* CdGaAlSnP4 (I-4): HSE06 hybrid DFT formation enthalpy -0.38 eV per atom
* KAg2SbS4 (I-42m): r²SCAN+rVV10 formation enthalpy -0.48 eV per atom
* Pb4Ho3InO14 (R-3m): r2SCAN meta-GGA formation enthalpy -2.04 eV per atom
* Zr13Nb3N16 (P-6m2): r2SCAN meta-GGA formation enthalpy -1.67 eV per atom
* BiNb2S4 (R-3m): r²SCAN+rVV10 formation enthalpy -1.09 eV per atom
* CaAgAsS3 (P213): r2SCAN meta-GGA formation enthalpy -0.93 eV per atom
* SrSnSe2 (R-3m): r²SCAN+rVV10 formation enthalpy -1.36 eV per atom
* Y2ScAlO6 (Cmc21): r²SCAN+rVV10 formation enthalpy -3.75 eV per atom
* Zn3Be9PoSe11 (P3m1): r²SCANh formation enthalpy -0.85 eV per atom
* calcium nitride (P-1): r2SCAN meta-GGA formation enthalpy -0.90 eV per atom; vs lab value: Ca3N2 (Ia-3): formation enthalpy -439 kJ/mol (by oxide melt drop solution calorimetry)
* Sn7Ge3O20 (Cmmm): r2SCAN meta-GGA formation enthalpy -1.82 eV per atom
* Ba2LuHfHO5 (P4/mmm): HSEsol formation enthalpy -3.06 eV per atom
* Hf5CO8 (P-3m1): r2SCAN meta-GGA formation enthalpy -3.29 eV per atom
* 1T-tantalum diselenide (P-3m1): r²SCAN+rVV10 formation enthalpy -0.91 eV per atom
* ErScNi (Pm): r2SCAN meta-GGA formation enthalpy -0.33 eV per atom
* B144O23S (P3m1), nonmagnetic calculation: r2SCAN meta-GGA formation enthalpy -0.72 eV per atom
* Ba5Ta2O10 (C2): r2SCAN meta-GGA formation enthalpy -3.17 eV per atom
* Sc2ZrNi2 (C2/m): r2SCAN meta-GGA formation enthalpy -0.36 eV per atom
* Na2GaIO6 (P21/c): r2SCAN meta-GGA formation enthalpy -1.31 eV per atom
* copper aluminate (I41/amd): r²SCAN+U formation enthalpy -2.62 eV per atom; vs lab value: CuAl2O4 (Fd-3m): formation enthalpy -1823 kJ/mol (298 K)
* Nb4BS4 (I4/mcm): r2SCAN meta-GGA formation enthalpy -1.02 eV per atom
* Pd3As (I-4): HSE06 hybrid DFT formation enthalpy -0.50 eV per atom
* BaNb3O6 (Immm): r2SCAN meta-GGA formation enthalpy -2.75 eV per atom
* Cs7InAs8S16 (P1): r²SCAN+rVV10 formation enthalpy -0.74 eV per atom